DFT-PBEsol run on delafossite CuAlO2 (space group R-3m, no. 166) finished: calculated E_gap = 1.94 eV
PW91 run on wurtzite GaP (space group P6_3mc, no. 186) finished: calculated E_gap = 1.26 eV; vs experiment: GaP (P63mc): band gap = 2.19 eV (nanostructure, film, 10 K, photoluminescence excitation)
PBE0@PBE run on Ga2AlN3 (space group P6_3mc, no. 186), +1.12% [0001]/[11-20] shear strain finished: calculated E_gap = 4.50 eV; vs experiment: Ga2AlN3 (alloy, P63mc): band gap = 4.09 eV (film, photoluminescence peak)
DFT-PBE run on Nb2CAs MAX phase finished: calculated E_gap = 0.00 eV; vs experiment: band gap = 0 eV (MAX phase, a metal, no gap)
LAK run on Ti4FeS8 (space group C2/m), at 10 GPa finished: calculated E_gap = 0.00 eV
DFT-PBEsol run on Tl3SbTe3 (space group R3m, no. 160) finished: calculated E_gap = 0.52 eV
BLYP run on HTaO3 (space group R-3c, no. 167) finished: calculated E_gap = 2.39 eV; vs experiment: HTaO3 (phase not stated): optical gap = 4.7 eV (powder, described as N-doped, UV-vis diffuse reflectance)
DFT-PBE run on HfVS4 (space group P2_1/c, no. 14) finished: calculated E_gap = 0.00 eV
LDA (VWN) run on LuScAuGa (space group F-43m) finished: calculated E_gap = 0.00 eV
hybrid DFT (HSE06) run on open-framework Si (Si24) finished: calculated E_gap = 1.09 eV; vs experiment: band gap = 1.3 eV (orthorhombic o-Si24 (CAS zeolite type), quasidirect, approximate)
DFT-PBEsol run on ScInAlN3 (space group Imm2, no. 44), ε_[001] = +1.6%, uniaxial finished: calculated E_gap = 1.78 eV
GW (G0W0@PBEsol) run on hexagonal Li3P finished: calculated E_gap = 1.47 eV
DFT (LDA) run on YNbO4 (space group P-4m2, no. 115) finished: calculated E_gap = 1.51 eV; vs experiment: YNbO4 (monoclinic fergusonite, C2/c): band gap = 4.55 eV (powder, UV-vis diffuse reflectance)
DFT-PBEsol run on TaGe (space group Pm, no. 6) finished: calculated E_gap = 0.00 eV
DFT-PBEsol run on Zn4ZrP2As2 (space group P4/mmm), +2% biaxial strain in the (001) plane, other dimensions held finished: calculated E_gap = 0.00 eV
DFT-PBE run on Co3Zn2 (space group R-3m, no. 166), ferromagnetic finished: calculated E_gap = 0.00 eV
HSE03 run on Al4NP3 (space group R3m, no. 160) finished: calculated E_gap = 0.98 eV
DFT-PBEsol run on KFeTe2 (space group C2/c), -1.5% biaxial strain in the (010) plane finished: calculated E_gap = 0.27 eV
DFT-PBE run on InCuO (space group Cmme, no. 67), at 6 GPa finished: calculated E_gap = 0.00 eV
AM05 run on TiVGe2Si2 (space group F222, no. 22) finished: calculated E_gap = 0.00 eV
PBEsol+D3 run on Sn2PbSi (space group R3m, no. 160), ε_[0001] = +2%, uniaxial finished: calculated E_gap = 0.00 eV
HSE06@PBE run on Sn3N4 (space group I-43d, no. 220) finished: calculated E_gap = 1.05 eV; vs experiment: Sn3N4 (γ, spinel, Fd-3m): band gap = 1.55 eV
HSE06@PBE run on Mo2S3Se (space group P3m1, no. 156), ε_[1-100] = +1%, uniaxial finished: calculated E_gap = 1.15 eV; vs experiment: Mo2S3Se (alloy, P63/mmc): optical gap = 1.79 eV (1 layer, photoluminescence)
HSE06@PBE run on GaS, free-standing 2D crystal, +2.4% in-plane biaxial strain finished: calculated E_gap = 2.53 eV